## monoclinic Ca2La2NiO7 (calcium lanthanum nickel oxide) (C2)
HSE results
calculated minimum vertical gap between the valence and conduction bands: 3.16 eV
calculated band gap including spin-orbit coupling: 2.98 eV

## orthorhombic intermetallic Tc5FeRh2 (Amm2)
r²SCAN results
bulk modulus: 281 GPa

## rhombohedral Mg5Ni2Sb2Te4Zn (R3m)
RPBE results
adsorption energy of atomic hydrogen at the GGA-RPBE level: -0.57 eV

## triclinic AgWO4 (silver tungsten oxide) (P-1)
r²SCAN results
volume: 12.8 Å3/atom

## tetragonal CdBe4Te5 (cadmium beryllium telluride) (I-4), (310) slab
r2SCAN+rVV10 results
surface energy γ: 0.61 J/m²

## hexagonal C2NTaTi2 (P63/mmc)
r²SCAN results
volume: 10.3 Å3/atom

## cubic intermetallic PdIn2 (Pm-3m)
r²SCAN results
crystallographic density Dx: 8.71 g/cm3
ΔE vs. competing phases: 58 meV per atom
cohesive energy (E_coh): 3.40 eV atom⁻¹
N(EF): 0.42 per eV per atom

## rhombohedral BaTi6O12 (barium titanium oxide) (R-3)
r²SCAN results
maximum atomic magnetic moment μ_max: 0.22 Bohr magnetons
net magnetization: 0.10 T

## delafossite AlCuO2 (R-3m)
r2SCAN+U results
volume: 9.9 Å3/atom
expt.: volume 10.04 Å³/atom (diffraction)

## monoclinic Ca3P2 (calcium phosphide) (C2/m)
HSE results
calculated electronic band gap: 2.45 eV

## TaIrB3 (Cmcm)
r²SCAN results
bulk modulus: 329 GPa

## orthorhombic CaThGe2 (calcium thorium germanide) (Cmcm)
r²SCAN results
crystallographic density Dx: 6.52 g/cm3
ΔE vs. competing phases: 57 meV per atom
cohesive energy (E_coh): 4.72 eV atom⁻¹
N(EF): 0.35 per eV per atom

## monoclinic La2O6Te (P21)
r²SCAN results
crystallographic density Dx: 5.98 g/cm3
ΔE vs. competing phases: 26 meV per atom

## tetragonal BaInPdPtTl (P4/nmm), (101) slab
r²SCAN results
surface energy γ: 0.73 J/m²

## orthorhombic intermetallic LaOsAl2 (Cmcm), (010) slab
RPBE results
remark: on (010), next to Al, La and Os
DFT-RPBE N2 dissociation barrier starting from the gas-phase molecule: 0.60 eV
ΔE‡(N2* dissociation, RPBE): 1.26 eV
DFT-RPBE transition state energy for dissociative chemisorption of N2: 0.60 eV
DFT-RPBE energy of side-by-side N2 dissociation products: -0.98 eV

## Th7Zr3O20 (P-1), (010) surface
r²SCAN results
surface energy γ: 1.17 J/m²

## monoclinic LiCaGaN2 (lithium calcium gallium nitride) (P21/c)
r²SCAN results
calculated electronic band gap: 2.77 eV

## rhombohedral ordered Ga0.75Al1.25O3 (R3c)
r²SCAN results
shear modulus G: 139 GPa
Young's modulus E: 351 GPa

## TiIrGe (F-43m)
r2SCAN, with faces that a learned potential relaxed and DFT didn't results
E_f (5 nm NP, from slabs relaxed by MLIP, not DFT): -0.496 eV atom⁻¹

## HgBe3Te4 (I-42m)
r2SCAN+rVV10 results
crystallographic density Dx: 6.12 g/cm3
ΔE vs. competing phases: 31 meV per atom
cohesive energy (E_coh): 3.16 eV atom⁻¹

## tetragonal F4HfMgO2Rb2 (P4/mmm)
G0W0 from r2SCAN results
calculated difference between the direct and fundamental G0W0 band gaps without excitonic effects: 0.64 eV

## monoclinic Ni2Pt5O12 (nickel platinum oxide) (P2/m)
r2SCAN+U results
total magnetic moment per atom: 0.00 μ_B/atom

## monoclinic Ra4TiO6 (radium titanium oxide) (C2/m)
r²SCAN results
shear modulus G: 35 GPa
Young's modulus E: 90 GPa

## V2SiO4 (Imma), neutral Si vacancy
r²SCAN results
vacancy-induced change in total magnetic moment: 0.29 Bohr magnetons

## tetragonal C8N8Ni2W (I4/mcm), (101) slab
the study of adsorption in HSE06+D4 (starting from r2SCAN's structures) results
hydrogen adsorption energy E_ads at the HSE06-D4 level: -1.45 eV

## PtCuBe2 (Fm-3m), (111) surface
r²SCAN results
surface energy γ: 1.71 J/m²

## hexagonal WRe2N (tungsten rhenium nitride) (P-6m2)
r²SCAN results
E_f: 0.02 eV atom⁻¹

## tetragonal BrI4KSn2 (I4/mcm)
r²SCAN results
ion-clamped dielectric constant (r²SCAN): 5.31

## tetragonal intermetallic Ta4WNi15 (I4/m), C interstitial defect (C_i)
r²SCAN results
binding energy for single-C insertion: -1.09 eV
relaxation volume of one C interstitial: 9.1 Å^3
ΔM_tot of the cell on adding one C atom: 0.00 Bohr magnetons

## rhombohedral B3C17 (R-3)
HSE results
calculated minimum vertical gap between the valence and conduction bands: 1.59 eV

## La2C2N (C2/m)
r²SCAN results
calculated electronic band gap: 0.00 eV

## rhombohedral CsPrF4 (cesium praseodymium fluoride) (R-3m)
HSE results
remark: 4f levels left out
calculated minimum vertical gap between the valence and conduction bands: 8.76 eV